According to r2SCAN+rVV10, HgRbTe₃Y (space group Cmcm, no. 63) has a calculated Eg^dir (with SOC) of 1.05 eV.
According to r2SCAN+rVV10, Br₈Sr₂TlY (space group P2/m, no. 10) has a calculated Eg^dir (with SOC) of 3.73 eV.
According to r2SCAN, Sr2LuSbO6 (space group R-3) has a calculated Eg^dir (with SOC) of 4.39 eV.
According to r2SCAN+rVV10, SrAl2Te4 (space group I4/m) has a calculated Eg^dir (with SOC) of 2.40 eV.
At the r2SCAN+rVV10 level, Cl₄KNa₂Tl (space group P2/m, no. 10) shows a calculated Eg^dir (with SOC) of 3.98 eV.
At the r2SCAN+rVV10 level, Cs2LaBiSe4 (space group P2/m) shows a calculated Eg^dir (with SOC) of 1.76 eV.
At the r2SCAN+rVV10 level, bismuth sulfide iodide (space group P2₁/m, no. 11) shows a calculated Eg^dir (with SOC) of 1.19 eV. In experiments on BiSI (Pnma), the smallest direct gap is 1.63 eV (room-temperature photoluminescence peak).
At the r2SCAN+rVV10 level, ORbSbSe (space group Cc, no. 9) shows a calculated Eg^dir (with SOC) of 2.17 eV.
At the r2SCAN+rVV10 level, BiK (space group P2₁/c, no. 14) shows a calculated Eg^dir (with SOC) of 0.46 eV.
According to r2SCAN, O₆RbTaW (space group Ima2, no. 46) has a calculated Eg^dir (with SOC) of 3.74 eV. In experiments on O6RbTaW (Fd-3m), the band gap is 3.8 eV (powder).
According to r2SCAN, AcC₂LiN₄ (space group P2₁/m, no. 11) has a calculated Eg^dir (with SOC) of 3.80 eV.
According to r2SCAN, B₂NaO₆RaSc (space group R3̄, no. 148) has a calculated Eg^dir (with SOC) of 4.23 eV.
According to r2SCAN+rVV10, Cl₅NaPt (space group C2/c, no. 15) has a calculated Eg^dir (with SOC) of 0.66 eV.
At the r2SCAN+rVV10 level, KNa2IrCl6 (space group R3) shows a calculated Eg^dir (with SOC) of 2.40 eV.
At the r2SCAN+rVV10 level, Tl2CdSnSe4 (space group I-42m) shows a calculated Eg^dir (with SOC) of 0.70 eV. In experiments on it, the band gap is 1.32 eV (300 K, optical absorption).
At the r2SCAN level, CuS₅ScSn₂ (space group Cmc2₁, no. 36) shows a calculated Eg^dir (with SOC) of 0.52 eV.